Calculated properties

Crystal & Symmetry & Case & observed & Theory & Remark & Result \\
\hline
vacancy-ordered double perovskite Cs2TeBr6 & Fm-3m & - & a = 10.888 Å & DFT-HSE06 & - & lattice constant a 11.21 Å; density 4.117 g/cm³; mean distance to the nearest neighbour 2.984 Å; shortest distance between two atoms 2.704 Å \\
monoclinic Co-Ni-Cu-Al compound CoNiCu6Al4 & #12 & - & - & PET-OMat-S (machine-learned potential) & - & volume 12.8 Å³/atom \\
trigonal magnesium zinc selenide MgZnSe2 & #156 & - & - & PET-OMat-S+D3(BJ) (machine-learned potential) & - & bulk modulus 55 GPa \\
monoclinic Cd5ZnSe4Te2 & #8 & neutral vacant Cd site (site 4 of 5), 36-atom simulation cell, with respect to the elemental phases & - & DFT-PBEsol & - & formation energy 2.87 eV \\
Pb2CdSeTe2 & Imm2 & - & - & PET-MAD-S 1.6 (machine-learned potential) & - & formation energy -0.53 eV/atom \\
cubic Ca-La-Pd-Cu compound CaLaPdCu & #216 & Lu replacing La, 1 out of 8 & - & MACE-MPA-0 (machine-learned potential) & - & substitution energy -0.14 eV \\
ScMoC2 & P63/mmc & (11-20) surface, 4.7 Å film & - & DFT-HSE06 & - & work function 4.00 eV \\
hexagonal Co-Ni compound CoNi5 & #187 & (11-20) surface plane, film 4.9 angstroms in thickness & - & DFT-PBEsol & - & work function 4.55 eV \\
tetragonal Al2Se2Te & #109 & - & - & PET-OMAD-S+D3(BJ) (machine-learned potential) & - & formation energy -0.60 eV/atom \\
LaH2Cl & - & two-dimensional (2D) nanosheet & - & r²SCAN+D3(BJ) & - & ionization potential 6.47 eV \\
triclinic mercury molybdenum oxide Hg2Mo2O7 & #2 & - & - & DFT-HSE06 & - & lattice constant a 7.083 Å; lattice constant b 7.280 Å; lattice constant c 8.362 Å \\
delafossite CuInO2 & #166 & - & - & Hartree-Fock & - & calculated widest gap near the Fermi level 10.04 eV; calculated gap between filled and empty levels 10.04 eV \\
HfCuGeSi & P4/nmm & (100) surface, 11.1 Å film & - & DFT (LDA) & - & work function 4.47 eV \\
CaHF & F-43m & - & - & DFT (LDA) & - & volume 12.5 Å³/atom \\
rhombohedral sodium strontium indium bromide NaSr2InBr6 & #146 & neutral vacant Sr site (site 1 of 2), 30-atom simulation cell, with respect to the elemental phases & - & DFT-PBEsol & - & formation energy 4.63 eV \\
orthorhombic potassium gold selenide KAuSe & #63 & Hg replacing Au, 1 out of 8 & - & r²SCAN+rVV10 & - & net spin moment of the cell 1 μB; largest spin moment on one atom 0.209 μB \\
tetragonal Sc-Pt-Ag compound ScPtAg & #129 & (100) surface plane, film 8.7 angstroms in thickness & - & HSEsol+SOC & doubtful: it includes the strain energy of another functional's geometry & surface energy 1.66 J/m2 \\
pyrochlore La2Zr2O7 & - & Ru replacing Zr, 1 out of 8 & - & DFT-HSE06 & - & calculated widest gap near the Fermi level 2.221 eV; calculated gap between filled and empty levels 2.221 eV; net spin moment of the cell 2 μB; largest spin moment on one atom 1.424 μB \\
trigonal AlSiCN & #156 & (11-20) surface plane, film 6.2 angstroms in thickness & - & WC & - & ionization potential 5.20 eV \\
Ca2RhIn8 & P4/mmm & neutral In vacancy (site 2 of 3), 33-atom cell & - & N12 & - & density of states within about 0.4 eV of the Fermi level 0.446 states/eV per atom \\
orthorhombic Bi2As2Se3O4 & #38 & - & - & DFT (LDA) & doubtful: it includes the strain energy of another functional's geometry & formation energy -0.76 eV/atom \\
Rh5Ni2 & I4/mmm & neutral Ni-on-Rh antisite (site 1 of 3), 35-atom cell & - & DFT-PBEsol & - & density of states within about 0.4 eV of the Fermi level 1.595 states/eV per atom; spin polarisation near the Fermi level -8.84 %; net spin moment of the cell 4.901 μB; largest spin moment on one atom 0.434 μB \\
tetragonal ruthenium iridium oxide RuIrO4 & #109 & neutral vacant Ru site, 24 atoms per supercell & - & DFT-r2SCAN & - & mean outward shift of the defect site's first shell of neighbours 0.153 Å; largest shift of a host atom 0.253 Å \\
PdSe & P42/m & Y substituting for Pd (site 1 of 3), 1 in 16 & - & DFT-r2SCAN & - & substitution energy -3.46 eV \\